{"formula": "In2MgSe4", "sg": "R-3m", "xc": "r2SCAN+rVV10", "volume [Å³/atom]": 27}
{"formula": "2H-PbI2", "experiment": "volume 41.79 Å³/atom (diffraction)", "xc": "r2SCAN+rVV10", "volume [Å³/atom]": 42}
{"formula": "ZrSc2As", "sg": "I-4", "xc": "r²SCAN", "volume [Å³/atom]": 21}
{"formula": "Pt2MgCa", "sg": "P4/mmm", "xc": "r²SCAN", "volume [Å³/atom]": 18}
{"formula": "B20 CoGe", "xc": "r²SCAN", "volume [Å³/atom]": 12}
{"formula": "InRhK2H6", "sg": "R3m", "xc": "HSE06", "volume [Å³/atom]": 16}
{"formula": "GaMg2CaN3", "sg": "Cm", "xc": "r²SCAN", "volume [Å³/atom]": 13}
{"formula": "CsBa2Ta3O10", "sg": "P4/mmm", "xc": "r²SCAN", "volume [Å³/atom]": 16}
{"formula": "Pd6MnSc", "sg": "Fm-3m", "xc": "PBE", "volume [Å³/atom]": 16}
{"formula": "Nb3TeI7", "sg": "P6_3mc", "xc": "r2SCAN+rVV10", "volume [Å³/atom]": 32}
{"formula": "BaK2SbH", "sg": "P4/mmm", "xc": "r2SCAN+rVV10", "volume [Å³/atom]": 31}
{"formula": "ThFe2B6", "sg": "Immm", "case": "no spin", "xc": "r²SCAN", "volume [Å³/atom]": 9}
{"formula": "TaO3CN", "sg": "P2_1", "xc": "rev-vdW-DF2", "volume [Å³/atom]": 15}
{"formula": "Ti2Na2O5", "sg": "C2/m", "xc": "r²SCAN", "volume [Å³/atom]": 13}
{"formula": "Mg6AuGa2", "sg": "P-62m", "xc": "r²SCAN", "volume [Å³/atom]": 20}
{"formula": "chalcopyrite MnGeP2", "xc": "r²SCAN", "volume [Å³/atom]": 21}
{"formula": "γ-MnO2", "sg": "C2/m", "experiment": "volume 9.73 Å³/atom (diffraction)", "xc": "r2SCAN+U", "volume [Å³/atom]": 10}
{"formula": "Cu4SI2", "sg": "C2", "xc": "r2SCAN+D4", "volume [Å³/atom]": 22}
{"formula": "BiCl3", "sg": "P-3", "experiment": "BiCl3 (Pna21): volume 27.58 Å³/atom (diffraction)", "xc": "r2SCAN+rVV10", "volume [Å³/atom]": 26}
{"formula": "RhMgH", "sg": "I4/mmm", "xc": "r2SCAN+rVV10", "volume [Å³/atom]": 11}
{"formula": "YTlSe2", "sg": "R-3m", "xc": "r2SCAN+rVV10", "volume [Å³/atom]": 29}
{"formula": "tetragonal BiOI", "sg": "P4/nmm", "experiment": "volume 24.34 Å³/atom (295 K, diffraction)", "xc": "HSE06+D3", "volume [Å³/atom]": 23}
{"formula": "Ca4LaO10B3", "sg": "Cm", "experiment": "volume 13.01 Å³/atom (diffraction)", "xc": "r²SCAN", "volume [Å³/atom]": 13}
{"formula": "B2S3", "sg": "Cm", "experiment": "B2S3 (P21/c): volume 20.04 Å³/atom (diffraction)", "xc": "r²SCAN", "volume [Å³/atom]": 26}
{"formula": "Hf2NiRh5", "sg": "P4/mmm", "xc": "r²SCAN", "volume [Å³/atom]": 15}
{"formula": "cubic Laves phase Be2Nb", "xc": "r²SCAN", "volume [Å³/atom]": 12}
{"formula": "Cd4Au3Rh", "sg": "P4/mmm", "xc": "LDA", "volume [Å³/atom]": 17}
{"formula": "Be2Mg2P2S", "sg": "R-3m", "xc": "r²SCAN", "volume [Å³/atom]": 15}
{"formula": "NF8Br", "sg": "Cm", "xc": "r2SCAN+D4", "volume [Å³/atom]": 14}
{"formula": "Sn2Ba", "sg": "P-3m1", "experiment": "volume 34.65 Å³/atom (293 K, diffraction)", "xc": "r2SCAN+rVV10", "volume [Å³/atom]": 35}
{"formula": "PdZrSb", "sg": "P6_3mc", "experiment": "PdZrSb (Pnma): volume 19.17 Å³/atom (diffraction)", "xc": "r²SCAN", "volume [Å³/atom]": 20}
{"formula": "CdBa2", "sg": "I4/mmm", "experiment": "volume 46.23 Å³/atom (diffraction)", "xc": "rev-vdW-DF2", "volume [Å³/atom]": 45}